Computed values

trigonal I8Mn2PuRb (P-3, #147); r2SCAN+U; volume per atom 44.6 Å^3/atom
rhombohedral FI2Np (R3m, #160); r2SCAN+rVV10; volume per atom 30.2 Å^3/atom
orthorhombic Cl3Np (Cmcm, #63); r2SCAN+rVV10; volume per atom 24.8 Å^3/atom; vs observed: Cl3Np (P63/m): volume 25.36 Å³/atom (diffraction)
tetragonal AgGe4Pt3Sr2 (P-4m2, #115); r²SCAN; volume per atom 20.1 Å^3/atom
orthorhombic S4SbY6 (Cmcm, #63); r²SCAN; volume per atom 23.3 Å^3/atom
trigonal Ga2ScSrZn2 (P-3m1, #164); r²SCAN; volume per atom 20.9 Å^3/atom
KNiBr4 (P-1); r2SCAN+U+rVV10; volume per atom 27.8 Å^3/atom
rhombohedral FeO12P3SnSr (R-3, #148); r2SCAN+U; volume per atom 13.1 Å^3/atom; vs observed: volume 12.94 Å³/atom (diffraction)
orthorhombic CoIrPtTi (Pmmm, #47); r²SCAN; volume per atom 13.8 Å^3/atom
tetragonal CFeInSc2 (P4/mmm, #123); r²SCAN; volume per atom 16.3 Å^3/atom
Sr2Pd4AuGa3 (P-4m2); r²SCAN; volume per atom 20.3 Å^3/atom
monoclinic Cl7ThTl3 (Cm, #8); r2SCAN+rVV10; volume per atom 30.3 Å^3/atom